DFT results

Gd₃Pd₇BC (space group P6₃/mmc) was studied in PBE+U, where its magnetic moment per atom equals 1.82 μ_B/atom.
Within PBEsol, rock-salt VO (space group Fm-3m) is found to have a magnetic moment per atom of 0.00 μ_B/atom.
When AuMnSn (F-43m) is measured, the saturation moment per atom is 1.267 μB (saturation magnetisation). Within r2SCAN, AuMnSn (space group F4̄3m) is found to have a magnetic moment per atom of 1.40 μ_B/atom.
Within PBE+U, KGdPdO3 (space group C2/m) is found to have a magnetic moment per atom of 1.17 μ_B/atom.
melilite-type Ba₂MnGe₂O₇ was studied in PBE+U, where its magnetic moment per atom equals 0.00 μ_B/atom.
Ir₃O₄ (space group Fd3̄m) was studied in LDA, where its magnetic moment per atom equals 0.00 μ_B/atom.
Fe₃SSe₂ (space group P4/nmm) (-1.6% equibiaxial strain in (001)) was studied in rev-vdW-DF2, where its magnetic moment per atom equals 0.00 μ_B/atom.
FeCoB (space group Ima2) was studied in PBEsol, where its magnetic moment per atom equals 0.96 μ_B/atom.
Within PBE+U, CsPtCoF₅ (space group Imma) is found to have a magnetic moment per atom of 0.00 μ_B/atom.
MnFe₂Co₄Ni₅ (space group Pmm2) (+0.8% equibiaxial strain in (001)) was studied in PBE, where its magnetic moment per atom equals 1.49 μ_B/atom.
Measurements on Cr3Te4 (C2/m) find a saturation moment per atom of 0.986 μB (monoclinic). Cr3Te4 (space group C2/m) was studied in HSE06, where its magnetic moment per atom equals 1.43 μ_B/atom.
Experiment gives Fe0.5Ni0.5 (alloy, Fm-3m) at ambient pressure a saturation moment per atom of 1.65 μB (magnetisation). NiFe (space group Pm3̄m) (at 2.5 GPa) was studied in PBE, where its magnetic moment per atom equals 1.75 μ_B/atom.